MS-PBEl predicts that the (010) surface of AgHg2InS4 (space group Cm) (4.1 Å film) has a calculated minimum direct band gap of 2.205 eV. r2SCAN gives the monoclinic Ba4SbBr5 (110) surface (space group C2/m) (thickness t = 9.5 Å) a calculated minimum direct band gap of 1.970 eV. HSE06 gives the (100) surface of AcHO2 (space group P21/m) (8.7 Å film) a calculated minimum direct band gap of 4.464 eV. HSE06+D3 predicts that a two-dimensional structure of trigonal ordered In0.5Ga0.5Te (space group P3m1) (1-layer slab) has a calculated minimum direct band gap of 2.145 eV. HSE06 gives the alpha-silver metavanadate (001) surface (thickness t = 7.9 Å) a calculated minimum direct band gap of 3.212 eV. HSE06 gives trigonal Li2TiN2 (space group P-3m1) a calculated minimum direct band gap of 2.634 eV. LDA gives the tetragonal RbLiSe (100) surface (space group P4/nmm) (thickness t = 16.0 Å) a calculated minimum direct band gap of 2.063 eV. HSE12 gives the (010) surface of In2PAs (space group Cm) (4.2 Å film) a calculated minimum direct band gap of 2.626 eV. PBEsol predicts that the monoclinic ordered SrS0.25Se0.75 (010) surface (space group P2/c) (thickness t = 8.7 Å) has a calculated minimum direct band gap of 2.025 eV. r2SCAN predicts that the tetragonal ordered PbS0.5Se0.5 (101) surface (space group I41/amd) (thickness t = 10.7 Å) has a calculated minimum direct band gap of 1.392 eV. Measurements on bulk PbS0.5Se0.5 (alloy, Fm-3m) find a band gap of 0.33 eV (300 K). HISS predicts that InBr2 (space group Pnna) has a calculated minimum direct band gap of 3.830 eV. HSE06 gives the (001) surface of SrZnF4 (space group I41/a) (5.8 Å film) a calculated minimum direct band gap of 7.263 eV. HISS predicts that the hexagonal lanthanum scandate (11-20) surface (space group P-6m2) (thickness t = 14.8 Å) has a calculated minimum direct band gap of 3.074 eV. In the lab, bulk LaScO3 (Pnma) shows a band gap of 6.0 eV (onset of optical conductivity). HSE06 gives monoclinic Pb2CdO2I2 (space group C2/m) a calculated minimum direct band gap of 3.245 eV and a hole effective mass (harmonic mean over directions) of 1.025 m_e. HISS+SOC gives monoclinic CaThI6 (space group C2/m) a calculated minimum direct band gap of 3.758 eV. LDA predicts that the tetragonal Sr3BeN2O (110) surface (space group P4/mmm) (thickness t = 13.2 Å) has a calculated minimum direct band gap of 0.935 eV. HLE17 gives the scheelite calcium tungstate (101) surface (thickness t = 4.7 Å) a calculated minimum direct band gap of 4.933 eV. EV93 predicts that the double perovskite MgLa2PtO6 (010) surface (thickness t = 5.6 Å) has a calculated minimum direct band gap of 0.624 eV. HSE06 gives the (100) surface of Ga4Al2AsSb5 (space group C2) (12.8 Å film) a calculated minimum direct band gap of 1.178 eV. HSE12 gives monoclinic Cu2ZnSiO4 (space group C2/m) a calculated minimum direct band gap of 3.571 eV. HSEsol gives the rhombohedral KClF2 (11-20) surface (space group R-3m) (thickness t = 10.8 Å) a calculated minimum direct band gap of 5.174 eV. HSE06 gives the orthorhombic zinc selenide (010) surface (space group Pmmn) (thickness t = 12.3 Å) a calculated minimum direct band gap of 2.705 eV. When bulk ZnSe (cubic, F-43m) is measured, the band gap is 2.67 eV (300 K). HSE06 predicts that the tetragonal SrPdTe (110) surface (space group I41md) (thickness t = 14.1 Å) has a calculated minimum direct band gap of 1.016 eV. r2SCAN predicts that the monoclinic strontium pyrovanadate (110) surface (space group C2/m) (thickness t = 5.9 Å) has a calculated minimum direct band gap of 3.685 eV. Measurements on bulk Sr2V2O7 (P-1) find a band gap of 2.97 eV (powder, UV-visible absorption edge). N12-SX gives the monoclinic Ba2SbSnP (100) surface (space group P21/m) (thickness t = 7.4 Å) a calculated minimum direct band gap of 0.949 eV. HSE03 gives orthorhombic Rb2ZnGe (space group Cmcm) a calculated minimum direct band gap of 0.744 eV. HISS+SOC predicts that the orthorhombic Rb2NiSb2 (100) surface (space group Cmcm) (thickness t = 14.7 Å) has a calculated minimum direct band gap of 1.254 eV. HSE06 predicts that the tetragonal Na2TlPS4 (100) surface (space group I-42m) (thickness t = 14.1 Å) has a calculated minimum direct band gap of 3.334 eV. HISS gives the (110) surface of In2AlAs3 (space group C2221) (11.3 Å film) a calculated minimum direct band gap of 1.640 eV. HSE12s gives Sc2TiO5 (space group Cmcm) a calculated minimum direct band gap of 5.481 eV. LDA gives a two-dimensional structure of monoclinic AuTlBr4 (space group C2/m) (3-layer-thick film) a calculated minimum direct band gap of 0.770 eV. HSE06 gives monoclinic Tl5F3Br2 (space group C2/m) a calculated minimum direct band gap of 3.058 eV and a hole effective mass (harmonic mean over directions) of 0.721 m_e.